Calculated properties

formula & space group & case & method & remark & result & measured \\
\hline
pyrochlore Ir₂Pb₂O₇ & - & (111)-plane biaxial strain: +2%, cell clamped out of plane & PET-OMat-S+D3(BJ) (machine-learned potential) & - & strain energy E_s 12.18 meV per atom; half-trace of the in-plane stress tensor (compression negative) 7.414 GPa & - \\
CsPbI3 & Pm-3m & - & DFT (LDA) & - & hole effective mass m_h* harmonically averaged over directions 0.084 m_0; modulus of rigidity (Hill average) 8.35 GPa; Young's modulus E in the Hill approximation 22.05 GPa; elastic tensor component C11 51.10 GPa; elastic tensor component C12 5.20 GPa & - \\
β-trisilicon tetranitride & - & -1.2% isotropic strain within the (0001) plane & DFT-PBE & - & calculated energy band gap 3.98 eV & unstrained Si3N4 (amorphous): band gap 5.0 eV (approximate value) \\
w-BN & P63mc & -3% uniaxial strain along [0001] & MACE-MPA-0+D3(BJ) (machine-learned potential) & - & atomic volume 5.6 Å^3/atom & unstrained BN (F-43m): volume 5.91 Å³/atom (diffraction) \\
HgZn₃S₄ & P4̄m2 & - & DFT-PBEsol & - & lattice constant a 3.857 Å; lattice parameter c 11.08 Å; ρ_calc 5.290 g/cm^3; average nearest-neighbour interatomic distance 2.350 Å; shortest S–neighbor distance in the first coordination shell 2.322 Å; first-shell S bond distance (max.) 2.523 Å & - \\
Cr₂VAs₂I₂ & C2/m & (001)-plane biaxial strain: +2%, cell clamped out of plane & DFT-PBEsol & - & average nearest-neighbour interatomic distance 2.568 Å; shortest As–neighbor distance in the first coordination shell 2.460 Å; first-shell As bond distance (max.) 2.521 Å & - \\
Hg₂ZnS₂Se & I4̄m2 & - & DFT (LDA) & - & calculated energy band gap 0.00 eV & - \\
MgAlSe₂I & P2/m & - & PET-MAD-S 1.6 (machine-learned potential) & - & lowest optical phonon frequency at Γ (imaginary shown as negative) 47.99 cm-1 & - \\
Nb2CO & P3m1 & - & DFT-PBE & - & mean density of states in a window of roughly ±0.2 eV centred on E_F 0.290 states/eV per atom; Fermi-surface average of v_F 2.775 10⁵ m/s; modulus of rigidity (Hill average) 43.68 GPa; Young's modulus E in the Hill approximation 121.8 GPa; elastic tensor component C11 216.4 GPa; elastic tensor component C12 166.0 GPa & - \\
In₃GaAl₂N₆ & P3m1 & +1% isotropic strain within the (101̄0) plane & optB88-vdW & - & calculated lowest direct band-gap energy E_dir 0.215 eV & - \\
Sr2ZrRuO6 & I4/m & +4.5% biaxial strain in the (001) plane & DFT-PBEsol & - & total magnetic moment per atom 0.20 Bohr magnetons per atom & - \\
In4GaSb5 & R3m & - & vdW-DF & doubtful & mean density of states in a window of roughly ±0.2 eV centred on E_F 0.041 states/eV per atom & - \\
PtZn₂ & Fm3̄m & - & DFT-PBEsol & - & atomic volume 17.0 Å^3/atom & - \\
InGaSeTe & Cm & - & PET-OMAD-S+D3(BJ) (machine-learned potential) & - & modulus of rigidity (Hill average) 17.98 GPa; Young's modulus E in the Hill approximation 45.69 GPa; isotropic Poisson ratio (VRH) 0.271 & - \\
Mo₂NbCN₂ & Pm & (001)-plane biaxial strain: -3.6%, cell clamped out of plane & PET-MAD-S 1.6 (machine-learned potential) & - & strain energy E_s 62.59 meV per atom; half-trace of the in-plane stress tensor (compression negative) -26.98 GPa & - \\
Li2TaNbO6 & R3 & at 6 GPa & PBE0 & - & calculated energy band gap 5.84 eV & - \\